DFT results

| Compound | Space group | Case | Theory | Remark | Result | expt. |
|---|---|---|---|---|---|---|
| 2H-NbSe2 | - | - | r2SCAN+rVV10 | - | heat of formation -0.99 eV/atom | - |
| 3R-GaSe | - | [11-20]–[1-100] shear strain: +1.5% | HSE06+D3 | - | calculated lowest direct bandgap 1.901 eV; E_strained − E_unstrained 0.230 meV/atom; τ 0.578 GPa | unstrained GaSe (R3m): band gap = 2.0 eV |
| rhombohedral Sn4SSeTe2 | No. 166 | lattice parameters set to Pb4SSeTe2 values | v2-sregTM | doubtful: the gap is so narrow that the bands may be crossed or inverted | calculated lowest direct bandgap 0.077 eV | - |
| Mg2TiGeSe6 | R3 | - | rMS-RPBEl | - | volume 23.1 Å^3/atom | - |
| trigonal Cs3RbNa2As2 | No. 156 | lattice parameters set to Cs3RbNa2P2 values | PET-OMAD-S (machine-learned potential) | - | minimum optical phonon frequency ω_min at the Γ point (imaginary modes negative) 41.01 cm-1 | - |
| cubic ScZrRuFe | No. 216 | (001) plane strained biaxially by -1.5% | PET-OMat-S (machine-learned potential) | - | minimum optical phonon frequency ω_min at the Γ point (imaginary modes negative) 175.2 cm-1 | - |
| Ca4Fe | Pm-3m | - | HSE06 hybrid DFT | - | bulk elastic modulus 20 GPa | - |
| Ba3SiO5 | P-43m | - | evGW0@r2SCAN | - | calculated band gap 4.66 eV | - |
| Ti4CN2 | I4/mmm | - | r2SCAN meta-GGA | - | volume 11.0 Å^3/atom | - |
| rhombohedral Mg2Cd3S3Se2 | No. 160 | (0001) plane strained biaxially by -3% | r2SCAN meta-GGA | without LO-TO splitting | top zone-centre optical mode 376 cm-1 | - |
| rhombohedral Nb2WMo4 | No. 160 | - | SevenNet-l3i5 (machine-learned potential) | - | bulk elastic modulus 245 GPa | - |
| monoclinic K2SrPb2Se4 | No. 12 | - | r2SCAN meta-GGA | - | heat of formation -1.24 eV/atom | - |